crystal, space group, system, method, result, experiment
Cr-Re compound Cr₅Re₂, I4/mmm, -, PBEsol, cell volume per atom 12 Å3/atom, -
hexagonal yttrium oxide, P3̄m1, -, PBEsol, C33 181.6 GPa; C44 87.21 GPa; Poisson's ratio νH in the Hill approximation 0.347; aggregate compressional wave velocity VP 6.229 km/s; polycrystalline transverse sound velocity 3.011 km/s; θD from the mean sound velocity 425.8 K, "Y2O3 (Ia-3): Poisson's ratio = 0.299 (polycrystal, 293 K), longitudinal speed of sound = 6.88 km/s (at room temperature, by a pulse-echo method, on a polycrystal); Y2O3 (bixbyite, Ia-3): Debye temperature = 460 K; Y2O3 (cubic, Ia-3): transverse speed of sound = 3.609 km/s (polycrystal, 298 K, resonance)"
VSn₂PtS₈ (vanadium tin platinum sulfide), P2/m, -1.2% uniaxial strain along [100], rev-vdW-DF2, longest Sn bond length in the first coordination shell 2.565 angstrom; average strain perpendicular to the loading direction 0.469 %, -
BaSr₃O₈ (barium strontium oxide), Fmmm, -, HSE06, longest Sr bond length in the first coordination shell 2.611 angstrom, -
BaRu2Ga5, Immm, -0.5% biaxial strain in the (001) plane, r²SCAN, cell volume per atom 21 Å3/atom, -
Fe4RhGa5, P4/mmm, -, PET-OMat-S (machine-learned potential), Voigt–Reuss–Hill shear modulus 65.12 GPa; VRH Young's modulus 172.7 GPa; C11 215.6 GPa; C12 125.6 GPa; C13 144.5 GPa; C33 233.2 GPa, -
Lu-Pb compound Lu₃Pb₇, Cmmm, -, PET-OMat-S (machine-learned potential), bulk modulus B 51 GPa, -
Ta-W compound Ta₇W, Cmmm, +1% uniaxial strain along [100], r²SCAN, cell volume per atom 18 Å3/atom, -